DFT results

compound; space group; system; functional; remark; result; experiment
Hf1 O6 Sb1 Y1; P312; -; SevenNet-0+D3(BJ) (machine-learned potential); -; K_0 144 GPa; -
Ag1 La1 Mg1 Si2; F222; -; hybrid DFT (HSE06); -; calculated band gap E_g 0.0 eV; -
Ge1 K3 Se3; C2/m; (010) plane strained biaxially by -3.6%, remaining dimensions unchanged; DFT-PBEsol; doubtful: two programs disagree under PBEsol; ΔE vs. the undeformed cell 14.20 meV/atom; -
Sr3Mn2O8; R-3m; -; DFT-PBEsol; -; E_form -2.4 eV per atom; -
O6 P2 Pd1; Pmna; uniaxial strain ∥ [100]: -1.5%; hybrid DFT (HSE06); -; "cell parameter a 12.26 Å; unit-cell edge length b 4.750 Å; cell length c 4.403 Å; volumetric mass density 3.425 g/cc; average distance from each atom to its closest neighbor 1.568 Å; distance from oxygen to the closest atom in its first coordination shell 1.490 Å"; O6 P2 Pd1 (Pmna): a = 12.472, b = 4.571, c = 4.233 Å (diffraction, on the paper's own axes)
Ba2 O5 Sb2; P2₁/c; -; DFT-PBEsol; -; "lowest optical-branch frequency at the BZ center (negative for an imaginary mode) 37.11 1/cm; mean electronic dielectric constant ε_∞ 5.301; directionally averaged long-wavelength refractive index 2.302"; -
Ru3 Sn1 Zr2; P-3m1; -; PET-OMat-S (machine-learned potential); -; "polycrystalline shear modulus in the Voigt-Reuss-Hill approximation 90.90 GPa; E_Hill 233.5 GPa; C11 298.9 GPa; C12 117.0 GPa; C13 125.6 GPa; C33 289.7 GPa"; -
Ba2 Se1 Sr2 Te7 Ti2; P1; -; DFT (r2SCAN); -; calculated band gap E_g 1.4 eV; -
Bi1 In2 Ni4 Sb1 Ti4; I-4; -0.5% (001) biaxial strain; CHGNet 0.3.0 (machine-learned potential); -; "ΔE vs. the undeformed cell 0.561 meV/atom; ⟨σ_∥⟩ (tension positive) -1.004 GPa"; -
La2PdSn3; Cm; -; r2SCAN+SOC; -; density of electronic states g(E) within roughly 0.2 eV on either side of the Fermi level 0.546 states/eV per atom; -
Cd1 Pb5 Se3 Te3; P3m1; -; hybrid DFT (HSE06); -; calculated band gap E_g 1.0 eV; -
Au1 La1 O1 Se1; P4/nmm; -; DFT-PBEsol; -; lowest optical-branch frequency at the BZ center (negative for an imaginary mode) -64.70 1/cm; -
Ga1 Pd1 Ru1 Ti1; I-4m2; -; TM; -; volume per atom 14 Å³/atom; -
GaPSSe3; P1; +1% biaxial strain in the (001) plane; DFT-PBEsol; -; ε_s 10; -
Cu1 Ru2 W1; Fm-3m; -; vdW-DF3-opt1; -; calculated band gap E_g 0.0 eV; -
K1 Na2 O4 V1; I-42m; -; hybrid DFT (HSE06); -; electron band mass 1.92 m_e; -
Br5 Cl1 Ga2 Rb2; P1; -; DFT-PBEsol; -; E_form -1.4 eV per atom; -
gamma-Ni₂SiO₄; -; (111) plane strained biaxially by +3%, remaining dimensions unchanged; DFT (r2SCAN); -; lowest optical-branch frequency at the BZ center (negative for an imaginary mode) 147.0 1/cm; -
Cd2 Pb2 S3 Te1; Pm; -; r2SCAN+rVV10; -; E_form -0.6 eV per atom; -
Ti6NiAs2; P-62m; -; DFT-PBEsol; -; "density of electronic states g(E) within roughly 0.2 eV on either side of the Fermi level 0.794 states/eV per atom; polycrystalline shear modulus in the Voigt-Reuss-Hill approximation 86.65 GPa; E_Hill 218.5 GPa; C11 271.6 GPa; C12 102.2 GPa; C13 103.1 GPa"; -
Ag1 Cu1 O2; Pmmm; -; DFT (r2SCAN); -; "polycrystalline transverse sound velocity 1.364 km/s; θ_D from the mean sound velocity 198.0 K"; -
Ga2 S1 Te1; R3m; at 1 GPa; PBEsol on HSE06 bands+SOC; -; "direction-averaged μ_e at 300 K 642.1 cm2/V·s; basal-plane electron mobility at 300 K 538.0 cm2/V·s; electron mobility along the c axis at 300 K 850.1 cm2/V·s; directionally averaged hole mobility at 300 K 130.5 cm2/V·s; hole mobility perpendicular to the c axis at 300 K 182.8 cm2/V·s; hole mobility μ_h along [001] at 300 K 25.86 cm2/V·s"; -
4H-ZnS; -; sheared by +4.5% between the [1-100] and [11-20] axes; DFT (r2SCAN); -; calculated smallest valence-to-conduction band gap at the same k-point 2.628 eV; unstrained ZnS (4H, P63mc): band gap 3.85 eV
AgInSiS4; I-4; -; DFT-PBEsol; -; "C13 27.54 GPa; C33 52.34 GPa; C44 26.20 GPa; isotropic Poisson ratio (VRH) 0.259; longitudinal sound velocity v_l (polycrystalline) 3.947 km/s; polycrystalline transverse sound velocity 2.250 km/s"; -
Co1 Ta2; I4/mcm; +1% (110) biaxial strain; r2SCAN+SOC; -; volume per atom 15 Å³/atom; unstrained Co1 Ta2 (I4/mcm): volume 15.49 Å³/atom (diffraction)
YAgSe2; P-421m; -; PBE0; -; calculated band gap E_g 2.5 eV; -
Hg2MnZnS2Se2; P1; -1.5% biaxial strain in the (001) plane; DFT (r2SCAN); -; volume per atom 24 Å³/atom; -
Cu1 In1 Ni2 Sb1; P3m1; -; DFT (r2SCAN); -; room-temperature resistivity 11 micro-ohm cm; -
Pd1 Ru1 Ti4; P4/mmm; -; PET-OMat-S (machine-learned potential); -; K_0 146 GPa; -
tetragonal SiS₂; -; -0.8% (110) biaxial strain; DFT (r2SCAN); -; "cell parameter a 5.542 Å; cell length c 8.625 Å; volumetric mass density 2.312 g/cc; average distance from each atom to its closest neighbor 2.133 Å; distance from sulfur to the closest atom in its first coordination shell 2.133 Å; longest S bond length in the first coordination shell 2.135 Å"; "unstrained SiS2 (I-42d): a = 5.42, c = 8.718 Å (X-ray diffraction); unstrained SiS2 (orthorhombic, Ibam): density 2.02 g/cm³"
Br4 Ca1 Cs2 I2 Sr1; I4/mmm; -; DFT-PBEsol; -; calculated smallest valence-to-conduction band gap at the same k-point 4.034 eV; -
Al1 As3 In3 P1; R3m; -; hybrid DFT (HSE06); -; calculated band gap E_g 1.0 eV; -